Computed values

AlSiTe2Zr2 (No. 115)
functional: r2SCAN
mean atomic volume: 22 Å3/atom

Ni3Pb2Si (No. 194)
functional: r2SCAN
crystallographic density Dx: 9.75 g/cm^3
energy of cohesion: 4.17 eV atom⁻¹
DOS at EF: 0.632 per eV per atom

Al4Hg3Li6S14Si (No. 143)
functional: HSE06
theoretical bandgap: 3.2 eV

InGa4Sb5 (Imm2)
functional: HSE06
theoretical bandgap: 0.5 eV

tetragonal YOF (P4/nmm)
functional: an estimate of Ce³⁺'s light (r²SCAN+U ΔSCF and a learned potential's force constants, scaled to measurement)
estimated photon energy of 5d → 4f emission from trivalent cerium: 3.32 eV

Hf5MoN6 (C2/m), (10-1) surface
functional: r2SCAN
surface energy σ: 1.5 J m-2

Hg2Ta2O7 (Fd-3m), gap: HSE06, wavelength: 589, thickness: 500
functional: r²SCAN with independent particles and HSE06's gap
polarization-dependent absorption edge shift: 0.00 eV
absorption coefficient at 589 nm: 0.00 per μm
theoretical maximum solar cell efficiency for a film 500 nm thick: 6.2 %
high-frequency dielectric constant ε∞ in the independent-particle approximation: 5.39

Al3Ru8Sn2V3 (No. 221)
functional: r²SCAN+rVV10
formation energy per atom: -0.5 eV atom⁻¹

Bi10Pt26Sc5 (No. 79)
functional: r2SCAN
B0: 66 GPa

Sc2CuC (P4/nmm)
functional: r2SCAN
theoretical bandgap: 0.0 eV

C5Mo2Ta5 (No. 139)
functional: r2SCAN
mean atomic volume: 12 Å3/atom

GeHg2O4 (No. 70), (001) surface plane
functional: r2SCAN
ionization potential: 7.2 eV